{"compound": "Ni2SiO4 spinel", "system": "+1.5% equibiaxial strain in (111)", "method": "rigid-ion Morse (force field)", "remark": "without LO-TO splitting", "highest zone-center phonon frequency [cm-1]": 872, "lab value": "unstrained Ni2SiO4 (spinel, Fd-3m): highest zone-centre phonon 849 cm⁻¹ (Raman)"}
{"compound": "ZrS2", "space_group": "P63mc, no. 186", "system": "biaxially strained by -4.5% in the (0001) plane, cell otherwise fixed", "method": "HSE06+D3", "remark": "without LO-TO splitting", "highest zone-center phonon frequency [cm-1]": 398, "lab value": "unstrained ZrS2 (1T trigonal (phase I), P-3m1): highest zone-centre phonon 332.7 cm⁻¹ (powder, Raman scattering)"}
{"compound": "MnRe3Ga4Si4", "space_group": "I4mm", "system": "+3% uniaxial strain along [110]", "method": "GAM", "remark": "without LO-TO splitting", "highest zone-center phonon frequency [cm-1]": 492}
{"compound": "PbZnSeTe", "space_group": "P3m1", "system": "on the lattice of CdZnSeTe", "method": "PET-OMat-S (machine-learned potential)", "remark": "without LO-TO splitting", "highest zone-center phonon frequency [cm-1]": 230}
{"compound": "Fe3CoPt2", "space_group": "P4/mmm, no. 123", "method": "HISS", "remark": "doubtful: it relaxed to a cell whose proportions differ from the given one's by over 8%; without LO-TO splitting", "highest zone-center phonon frequency [cm-1]": 298}
{"compound": "Ca2Au2AsBi", "space_group": "P3m1, no. 156", "method": "optB88-vdW", "remark": "without LO-TO splitting", "highest zone-center phonon frequency [cm-1]": 201}
{"compound": "WGa2", "space_group": "Cmcm, no. 63", "system": "fixed WAl2 cell", "method": "HSE06 hybrid DFT", "remark": "without LO-TO splitting", "highest zone-center phonon frequency [cm-1]": 275}
{"compound": "CuZn2Al", "space_group": "I-4m2, no. 119", "method": "HSE06 hybrid DFT", "remark": "without LO-TO splitting", "highest zone-center phonon frequency [cm-1]": 244}
{"compound": "CaRuCuSi2", "space_group": "I-4m2, no. 119", "method": "HSE06 hybrid DFT", "remark": "without LO-TO splitting", "highest zone-center phonon frequency [cm-1]": 396}
{"compound": "Ge4STe3", "space_group": "R-3m, no. 166", "method": "DFT-LDA", "remark": "without LO-TO splitting", "highest zone-center phonon frequency [cm-1]": 207}
{"compound": "InAl3Sb4", "space_group": "Pmm2", "method": "SevenNet-l3i5 (machine-learned potential)", "remark": "without LO-TO splitting", "highest zone-center phonon frequency [cm-1]": 276}
{"compound": "InGaAl4P2As4", "space_group": "Cm, no. 8", "system": "+3% equibiaxial strain in (100)", "method": "r2SCAN meta-GGA", "remark": "without LO-TO splitting", "highest zone-center phonon frequency [cm-1]": 400}
{"compound": "HfZrSnS6", "space_group": "R3", "system": "at 2 GPa", "method": "rVV10", "remark": "without LO-TO splitting", "highest zone-center phonon frequency [cm-1]": 327}
{"compound": "V4Mo", "space_group": "R-3m, no. 166", "method": "GGA-PBEsol", "remark": "without LO-TO splitting", "highest zone-center phonon frequency [cm-1]": 267}
{"compound": "Hf2SnSe6", "space_group": "P-3m1", "system": "+0.5% biaxial strain in the (0001) plane", "method": "HSE06+D3", "remark": "without LO-TO splitting", "highest zone-center phonon frequency [cm-1]": 270}
{"compound": "SnSbO2I", "space_group": "I4mm, no. 107", "method": "r2SCAN meta-GGA", "remark": "without LO-TO splitting", "highest zone-center phonon frequency [cm-1]": 410}
{"compound": "Cd5S3Te2", "space_group": "I-4m2, no. 119", "system": "uniaxial strain ε = -1.5% along [001]", "method": "r2SCAN meta-GGA", "remark": "without LO-TO splitting", "highest zone-center phonon frequency [cm-1]": 267}
{"compound": "BeLiVO4", "space_group": "I-4", "method": "GGA-PBEsol", "remark": "without LO-TO splitting", "highest zone-center phonon frequency [cm-1]": 874}
{"compound": "BaZn3Al", "space_group": "I4mm, no. 107", "method": "HSE06 hybrid DFT", "remark": "without LO-TO splitting", "highest zone-center phonon frequency [cm-1]": 244}
{"compound": "Ba2ZnTe2F2", "space_group": "P-4m2, no. 115", "method": "GGA-PBEsol", "remark": "without LO-TO splitting", "highest zone-center phonon frequency [cm-1]": 255}
{"compound": "K2SnNbO6", "space_group": "Fm-3m, no. 225", "method": "PET-OMAD-S (machine-learned potential)", "remark": "without LO-TO splitting", "highest zone-center phonon frequency [cm-1]": 809}
{"compound": "L12 TiPd3", "space_group": "Pm-3m, no. 221", "system": "+1.5% equibiaxial strain in (111)", "method": "r2SCAN meta-GGA", "remark": "without LO-TO splitting", "highest zone-center phonon frequency [cm-1]": 211}
{"compound": "YCoAl2", "space_group": "Cmcm, no. 63", "system": "fixed YCoIn2 cell", "method": "r2SCAN meta-GGA", "remark": "without LO-TO splitting", "highest zone-center phonon frequency [cm-1]": 269}
{"compound": "KCuCl2", "space_group": "R-3m, no. 166", "method": "GGA-PBEsol", "remark": "without LO-TO splitting", "highest zone-center phonon frequency [cm-1]": 423}